{"compound": "monoclinic gadolinium ruthenium oxide (Gd5Ru2O12)", "space_group": "C2/m", "method": "Boltzmann equation in r2SCAN", "remark": "without scattering by spins", "highest-to-lowest directional ratio of lattice thermal conductivity κl at room temperature obtained by solving the BTE with r2SCAN force constants": 1.42, "minimum over directions of the lattice thermal conductivity κl at room temperature from r2SCAN Boltzmann transport [W/(m·K)]": 8.10, "mean phonon thermal conductivity at room temperature calculated with the r2SCAN functional [W/(m·K)]": 9.5}
{"compound": "trigonal Cd5Se4S", "space_group": "P3m1", "method": "Boltzmann equation in r2SCAN+rVV10", "highest-to-lowest directional ratio of lattice thermal conductivity κl at room temperature obtained by solving the BTE with r2SCAN force constants": 1.25, "minimum over directions of the lattice thermal conductivity κl at room temperature from r2SCAN Boltzmann transport [W/(m·K)]": 3.84, "mean fractional phonon linewidth at room temperature from r²SCAN Boltzmann transport calculations [%]": 2.37, "mean κ_lat at room temperature obtained by solving the phonon Boltzmann equation with r2SCAN force constants [W/(m·K)]": 4.47}
{"compound": "CaPb4Se5", "space_group": "P4/nmm", "method": "Boltzmann equation in r2SCAN+rVV10", "highest-to-lowest directional ratio of lattice thermal conductivity κl at room temperature obtained by solving the BTE with r2SCAN force constants": 1.79, "minimum over directions of the lattice thermal conductivity κl at room temperature from r2SCAN Boltzmann transport [W/(m·K)]": 0.95, "mean fractional phonon linewidth at room temperature from r²SCAN Boltzmann transport calculations [%]": 6.31, "mean κ_lat at room temperature obtained by solving the phonon Boltzmann equation with r2SCAN force constants [W/(m·K)]": 1.46}
{"compound": "chalcopyrite-type copper iron selenide", "method": "Boltzmann equation in r2SCAN", "remark": "without scattering by spins", "highest-to-lowest directional ratio of lattice thermal conductivity κl at room temperature obtained by solving the BTE with r2SCAN force constants": 1.03, "minimum over directions of the lattice thermal conductivity κl at room temperature from r2SCAN Boltzmann transport [W/(m·K)]": 7.69, "mean κ_lat at room temperature obtained by solving the phonon Boltzmann equation with r2SCAN force constants [W/(m·K)]": 7.76}
{"compound": "KInSb3P", "space_group": "Pnma", "method": "Boltzmann equation in r2SCAN", "remark": "without scattering by electrons", "highest-to-lowest directional ratio of lattice thermal conductivity κl at room temperature obtained by solving the BTE with r2SCAN force constants": 5.37, "minimum over directions of the lattice thermal conductivity κl at room temperature from r2SCAN Boltzmann transport [W/(m·K)]": 0.54, "mean κ_lat at room temperature obtained by solving the phonon Boltzmann equation with r2SCAN force constants [W/(m·K)]": 1.39}
{"compound": "hexagonal vanadium monoselenide", "space_group": "P63/mmc", "method": "Boltzmann equation in r2SCAN", "remark": "without scattering by spins", "highest-to-lowest directional ratio of lattice thermal conductivity κl at room temperature obtained by solving the BTE with r2SCAN force constants": 1.56, "minimum over directions of the lattice thermal conductivity κl at room temperature from r2SCAN Boltzmann transport [W/(m·K)]": 15.30, "mean κ_lat at room temperature obtained by solving the phonon Boltzmann equation with r2SCAN force constants [W/(m·K)]": 18.17}
{"compound": "orthorhombic Mn3GeO8", "space_group": "Pmmm", "method": "Boltzmann equation in r2SCAN", "remark": "without scattering by spins", "highest-to-lowest directional ratio of lattice thermal conductivity κl at room temperature obtained by solving the BTE with r2SCAN force constants": 2.13, "minimum over directions of the lattice thermal conductivity κl at room temperature from r2SCAN Boltzmann transport [W/(m·K)]": 30.75, "mean phonon thermal conductivity at room temperature calculated with the r2SCAN functional [W/(m·K)]": 43.4}
{"compound": "trigonal CrSiS3", "space_group": "P-31m", "method": "Boltzmann equation in r2SCAN+rVV10", "remark": "without scattering by spins", "highest-to-lowest directional ratio of lattice thermal conductivity κl at room temperature obtained by solving the BTE with r2SCAN force constants": 20.49, "minimum over directions of the lattice thermal conductivity κl at room temperature from r2SCAN Boltzmann transport [W/(m·K)]": 2.31, "average lattice thermal conductivity at room temperature (r2SCAN+rVV10) [W/(m·K)]": 32.3}
{"compound": "orthorhombic Sn7GeO16", "space_group": "Immm", "method": "Boltzmann equation in r2SCAN", "highest-to-lowest directional ratio of lattice thermal conductivity κl at room temperature obtained by solving the BTE with r2SCAN force constants": 1.19, "minimum over directions of the lattice thermal conductivity κl at room temperature from r2SCAN Boltzmann transport [W/(m·K)]": 24.39, "mean fractional phonon linewidth at room temperature from r²SCAN Boltzmann transport calculations [%]": 0.86, "mean phonon thermal conductivity at room temperature calculated with the r2SCAN functional [W/(m·K)]": 26.2}
{"compound": "Heusler alloy TiRu2Ge", "method": "Boltzmann equation in r2SCAN", "remark": "without scattering by electrons", "highest-to-lowest directional ratio of lattice thermal conductivity κl at room temperature obtained by solving the BTE with r2SCAN force constants": 1.00, "minimum over directions of the lattice thermal conductivity κl at room temperature from r2SCAN Boltzmann transport [W/(m·K)]": 26.34, "mean phonon thermal conductivity at room temperature calculated with the r2SCAN functional [W/(m·K)]": 26.34, "measured": "thermal conductivity 11.2 W/(m K) (polycrystal, 300 K, less the electrons' part, PPMS thermal transport)"}
{"compound": "Hf2CoCuSn2", "space_group": "P-42c", "method": "Boltzmann equation in r2SCAN", "highest-to-lowest directional ratio of lattice thermal conductivity κl at room temperature obtained by solving the BTE with r2SCAN force constants": 1.05, "minimum over directions of the lattice thermal conductivity κl at room temperature from r2SCAN Boltzmann transport [W/(m·K)]": 11.46, "mean fractional phonon linewidth at room temperature from r²SCAN Boltzmann transport calculations [%]": 0.58, "mean phonon thermal conductivity at room temperature calculated with the r2SCAN functional [W/(m·K)]": 11.6}
{"compound": "Be3CoS4", "space_group": "P3m1", "method": "Boltzmann equation in r2SCAN", "remark": "without scattering by spins", "highest-to-lowest directional ratio of lattice thermal conductivity κl at room temperature obtained by solving the BTE with r2SCAN force constants": 3.12, "smallest principal value of the lattice thermal conductivity tensor at room temperature calculated with the r²SCAN functional [W/(m·K)]": 15.9, "mean κ_lat at room temperature obtained by solving the phonon Boltzmann equation with r2SCAN force constants [W/(m·K)]": 38.38}